r²SCAN gives trigonal Mn6Co5Ge (P3m1) a V/N of 11.9 A^3/atom.
HSE gives monoclinic AgCrP2Se6 (C2/c) a calculated Eg^dir of 1.60 eV.
r2SCAN+rVV10 gives La4AgO7 (C2/m) an elongation of the Wulff shape of 1.01, an ECS flatness of 1.155, a largest {hkl} Wulff area fraction of 47 %, a mean specific surface energy of the Wulff polyhedron of 1.02 J/m^2, a formation energy at a particle size of 5 nm of -3.035 eV atom⁻¹ and a Wadell sphericity of the Wulff polyhedron of 0.88.
HSE gives ZrCuSiAs-type LaZnAsO a calculated Eg^dir of 1.31 eV. Experimentally, LaZnAsO (P4/nmm) has a band gap of 1.5 eV (tetragonal ZrCuSiAs-type, quoted from earlier work).
HSEsol predicts that vysotskite (PdS) (P42/m) has an enthalpy of formation of -0.58 eV atom⁻¹. Experiment gives PdS (P42/m) a formation enthalpy of -75 kJ/mol (298 K, thermochemical tables).
r²SCAN predicts that Ca2Ru2O7 (Fd-3m) has a calculated Eg^dir of 0.16 eV.
r2SCAN+rVV10 predicts that a (11-22)-oriented hexagonal ZrBe2 surface (P6/mmm) has an E_surf of 2.25 J/m^2.
r²SCAN gives monoclinic CaV3O8 (C2/m) a surface oxygen vacancy formation energy of 1.79 eV.
r2SCAN+rVV10 predicts that tetragonal Tm4GeSe3 (I4/mmm) has a compression modulus of 89 GPa.
r²SCAN predicts that monoclinic Ti(CO3)2 (P21/c) (no spin) has a ρ of 2.79 g/cm^3 and a cohesive energy of 6.09 eV atom⁻¹.
r2SCAN+rVV10 gives a (100)-oriented triclinic NiGa3(NO2)4(NO3)16 surface (P1) an E_surf of 0.18 J/m^2.
r²SCAN gives a (001)-oriented tetragonal Zr4Au3 surface (I4/mmm) an E_surf of 1.34 J/m^2.